Benchmark for C26H10F8 (P-1)

### Volume
| source | value | notes |
|---|---|---|
| expt. | 10.84 Å³/atom | 120 K, diffraction |
| r2SCAN+rVV10 | 10.27 Å³/atom | calculated |